monoclinic ordered In0.25Ga0.75P0.5Sb0.5 (Pm, no. 6), -4.5% uniaxial strain along [100] by hybrid DFT (HSE06) => atomic volume 25 Å³ per atom
KAgCaSeS (P-1) by DFT-PBEsol => atomic volume 29 Å³ per atom
trigonal RbInAsH (P3m1, no. 156) by PET-OMat-S (machine-learned potential) => atomic volume 27 Å³ per atom
Li2NaZnF6 (Fm-3m) by hybrid DFT (HSE06) => atomic volume 13 Å³ per atom
monoclinic In2Ge2S7 (C2/m, no. 12) by HISS (remark: doubtful: it relaxed to a cell whose proportions differ from the given one's by over 8%) => atomic volume 24 Å³ per atom
rhombohedral Cd2Mg5Se7 (cadmium magnesium selenide) (R3m, no. 160) by DFT (r2SCAN) => atomic volume 27 Å³ per atom
MgAl5 (P-62m) by DFT (r2SCAN) => atomic volume 17 Å³ per atom
cubic Ba2AsTaO6 (Fm-3m, no. 225) by hybrid DFT (HSE06) => atomic volume 14 Å³ per atom
rhombohedral TiNiSi4 (titanium nickel silicide) (R-3m, no. 166), -0.75% uniaxial strain along [11-20] by DFT (r2SCAN) => atomic volume 15 Å³ per atom
monoclinic ordered In0.25Al0.75Sb (Cm, no. 8) by PET-OMat-S (machine-learned potential) => atomic volume 32 Å³ per atom
tetragonal BeO (beryllium oxide) (P42/mnm, no. 136) by PBEsol+D3 => atomic volume 7 Å³ per atom; vs measured: volume = 6.97 Å³/atom (diffraction)
hexagonal CsY2TlSe4 (cesium yttrium thallium selenide) (P-6m2, no. 187) by DFT (LDA) => atomic volume 28 Å³ per atom